Calculated properties

r2SCAN meta-GGA gives Cu$_3$GaN [Pm-3m, No. 221] (under an applied pressure of 7.5 GPa) a lattice parameter a of 3.873 angstrom, a density ρ of 7.841 g/cm3, a mean distance to the closest neighbouring atom of 2.097 angstrom, a min. N–1NN distance of 1.937 angstrom, a largest N–ligand distance in the first coordination shell of 1.937 angstrom and a relative volume change of -4.863 %.
When NiGe (Pnma) is measured, a = 5.4, b = 3.45, c = 5.85 Å (powder, X-ray diffraction, on the paper's own axes). DFT (PBEsol) predicts that orthorhombic nickel germanide (+1.6% uniaxial deformation along [100]) has a lattice parameter a of 5.406 angstrom, a unit cell dimension b of 3.409 angstrom, a lattice constant c of 5.719 angstrom, a density ρ of 8.276 g/cm3, a mean distance to the closest neighbouring atom of 2.329 angstrom and a min. Ge–1NN distance of 2.329 angstrom.
DFT (PBE) predicts that InGa$_5$P$_3$As$_3$ [P3m1, No. 156] has a lattice parameter a of 4.031 angstrom, a lattice constant c of 19.76 angstrom, a density ρ of 4.663 g/cm3, a mean distance to the closest neighbouring atom of 2.430 angstrom, a min. As–1NN distance of 2.475 angstrom and a largest As–ligand distance in the first coordination shell of 2.664 angstrom.
DFT (PBEsol) gives Ta$_5$NbC$_6$ [Pmmm, No. 47] ((001) plane strained biaxially by -1.5%) a lattice parameter a of 3.092 angstrom, a unit cell dimension b of 4.376 angstrom, a lattice constant c of 9.505 angstrom, a density ρ of 13.81 g/cm3, a mean distance to the closest neighbouring atom of 2.188 angstrom and a min. Ta–1NN distance of 2.188 angstrom.
DFT (PBE) gives Zr$_{10}$Al$_3$Sb$_3$ [P-62m, No. 189] a lattice parameter a of 8.387 angstrom, a lattice constant c of 5.720 angstrom, a density ρ of 6.474 g/cm3, a mean distance to the closest neighbouring atom of 2.859 angstrom, a min. Sb–1NN distance of 2.906 angstrom and a largest Sb–ligand distance in the first coordination shell of 3.377 angstrom.
DFT (PBE) gives Ba$_2$Ti$_2$Co$_2$As$_4$O [I4/mmm, No. 139] a lattice parameter a of 4.038 angstrom, a lattice constant c of 27.06 angstrom, a density ρ of 6.051 g/cm3, a mean distance to the closest neighbouring atom of 2.510 angstrom, a min. Ti–1NN distance of 2.019 angstrom and a largest Ti–ligand distance in the first coordination shell of 2.019 angstrom.
DFT (PBEsol) predicts that GeC$_5$ [P3m1, No. 156] ((0001) plane strained biaxially by +1.2%) has a lattice parameter a of 2.800 angstrom, a lattice constant c of 6.870 angstrom, a density ρ of 4.724 g/cm3, a mean distance to the closest neighbouring atom of 1.595 angstrom, a min. C–1NN distance of 1.503 angstrom and a largest C–ligand distance in the first coordination shell of 1.698 angstrom.
As measured, unstrained NaSn2As2 (trigonal layered, SnAs bilayers, R-3m) has a = 4.004, c = 27.594 Å (hexagonal setting, powder XRD). r2SCAN meta-GGA predicts that NaSn$_2$As$_2$ [R-3m, No. 166] ((0001) plane strained biaxially by +0.75%) has a lattice parameter a of 4.058 angstrom, a lattice constant c of 27.53 angstrom, a density ρ of 5.206 g/cm3, a mean distance to the closest neighbouring atom of 2.778 angstrom, a min. Sn–1NN distance of 2.701 angstrom and a largest Sn–ligand distance in the first coordination shell of 2.701 angstrom.
DFT (PBEsol) predicts that Bi$_4$PO$_4$I [C2/m, No. 12] has a lattice parameter a of 12.70 angstrom, a unit cell dimension b of 3.857 angstrom, a lattice constant c of 8.152 angstrom, a density ρ of 9.121 g/cm3, a mean distance to the closest neighbouring atom of 2.414 angstrom and an interaxial angle β in the conventional cell of 105.3 deg.
In the lab, Ge2N2O (Cmc21) shows a = 9.312, b = 5.755, c = 5.105 Å (time-of-flight neutron diffraction, on the paper's own axes). DFT (PBE) gives Ge$_2$N$_2$O [Cmc2$_1$, No. 36] ((100) plane strained biaxially by -2.4%) a lattice parameter a of 9.559 angstrom, a unit cell dimension b of 5.709 angstrom, a lattice constant c of 5.068 angstrom, a density ρ of 4.545 g/cm3, a mean distance to the closest neighbouring atom of 1.812 angstrom and a min. O–1NN distance of 1.793 angstrom.
PBE+D3(BJ) predicts that CdZnNCl [P3m1, No. 156] has a lattice parameter a of 3.741 angstrom, a lattice constant c of 6.579 angstrom, a density ρ of 4.731 g/cm3 and a mean distance to the closest neighbouring atom of 2.117 angstrom.
DFT (PBEsol) predicts that ZrMoP [P-62m, No. 189] ((0001) plane strained biaxially by -1.6%) has a lattice parameter a of 6.771 angstrom, a lattice constant c of 3.462 angstrom, a density ρ of 7.906 g/cm3, a mean distance to the closest neighbouring atom of 2.548 angstrom, a min. Zr–1NN distance of 2.687 angstrom and a largest Zr–ligand distance in the first coordination shell of 2.962 angstrom.
DFT (PBEsol) gives LaNi$_2$Zn [P6$_3$/mmc, No. 194] ((0001) plane strained biaxially by +2.4%) a lattice parameter a of 5.319 angstrom, a lattice constant c of 15.77 angstrom, a density ρ of 8.295 g/cm3, a mean distance to the closest neighbouring atom of 2.608 angstrom, a min. La–1NN distance of 2.971 angstrom and a largest La–ligand distance in the first coordination shell of 3.358 angstrom.
DFT (PBEsol) predicts that TiSi$_3$O$_8$ [R3m, No. 160] (R3m-type order, 50% pairs of dissimilar atoms) has a lattice parameter a of 5.380 angstrom, a lattice constant c of 26.95 angstrom, a density ρ of 1.918 g/cm3 and a mean distance to the closest neighbouring atom of 1.630 angstrom.
DFT (PBE) predicts that Sc$_5$InN$_6$ [C2/m, No. 12] ((001) plane strained biaxially by -0.5%) has a lattice parameter a of 16.59 angstrom, a unit cell dimension b of 3.208 angstrom, a lattice constant c of 5.585 angstrom, a density ρ of 5.006 g/cm3, a mean distance to the closest neighbouring atom of 2.238 angstrom and a min. In–1NN distance of 2.312 angstrom.
DFT (PBE) gives ordered Mg$_{0.75}$Zn$_{0.25}$O [Imm2, No. 44] a lattice parameter a of 3.514 angstrom, a unit cell dimension b of 8.591 angstrom, a lattice constant c of 6.071 angstrom, a density ρ of 3.665 g/cm3, a mean distance to the closest neighbouring atom of 2.024 angstrom and a min. Mg–1NN distance of 2.015 angstrom.
DFT (PBEsol) gives Fe3Ni [Fm-3m] (at 9 GPa) a lattice parameter a of 5.546 angstrom, a density ρ of 8.808 g/cm3, a mean distance to the closest neighbouring atom of 2.402 angstrom, a min. Ni–1NN distance of 2.402 angstrom, a largest Ni–ligand distance in the first coordination shell of 2.402 angstrom and a relative volume change of -3.912 %.
DFT (PBE) predicts that LaYSc$_2$O$_6$ [P-6m2, No. 187] has a lattice parameter a of 3.676 angstrom, a lattice constant c of 24.81 angstrom, a density ρ of 4.732 g/cm3 and a mean distance to the closest neighbouring atom of 2.130 angstrom.
DFT (PBE) gives Cu2Cd5 [P63/mmc] (+0.75% uniaxial strain along [0001]) a lattice parameter a of 8.347 angstrom, a lattice constant c of 8.887 angstrom, a density ρ of 8.537 g/cm3, a mean distance to the closest neighbouring atom of 2.701 angstrom, a min. Cu–1NN distance of 2.638 angstrom and a largest Cu–ligand distance in the first coordination shell of 3.158 angstrom.
DFT (PBE) gives Hf2ZrTiO8 [Amm2] a lattice parameter a of 3.570 angstrom, a unit cell dimension b of 7.104 angstrom, a lattice constant c of 10.54 angstrom, a density ρ of 7.754 g/cm3 and a mean distance to the closest neighbouring atom of 2.007 angstrom.
DFT (PBE) predicts that Pd$_3$Cu$_3$Sn$_2$ [R-3m, No. 166] has a lattice parameter a of 4.479 angstrom, a lattice constant c of 21.80 angstrom, a density ρ of 9.828 g/cm3 and a mean distance to the closest neighbouring atom of 2.658 angstrom.
PBE+D3(BJ) predicts that SnPtS$_4$ [C2/m, No. 12] ((001) plane strained biaxially by -1.5%) has a lattice parameter a of 12.29 angstrom, a unit cell dimension b of 3.560 angstrom, a lattice constant c of 6.275 angstrom, a density ρ of 6.114 g/cm3, a mean distance to the closest neighbouring atom of 2.420 angstrom and a min. S–1NN distance of 2.390 angstrom.
Measurements on Ni2SiO4 (spinel, Fd-3m) find a density of 5.35 g/cm³. Measurements on Ni2SiO4 (γ (spinel), Fd-3m) find a = 8.043 Å (296 K, X-ray diffraction). DFT (PBEsol) predicts that γ-nickel orthosilicate (FM spin arrangement) has a lattice parameter a of 8.021 angstrom, a density ρ of 5.391 g/cm3 and a mean distance to the closest neighbouring atom of 1.775 angstrom.
r2SCAN meta-GGA predicts that ordered Si$_{2.5}$Ge$_{0.5}$C$_2$ [Imm2, No. 44] (-3% uniaxial deformation along [010]) has a lattice parameter a of 3.160 angstrom, a unit cell dimension b of 15.94 angstrom, a lattice constant c of 4.650 angstrom, a density ρ of 3.703 g/cm3, a mean distance to the closest neighbouring atom of 1.929 angstrom and a min. Si–1NN distance of 1.879 angstrom.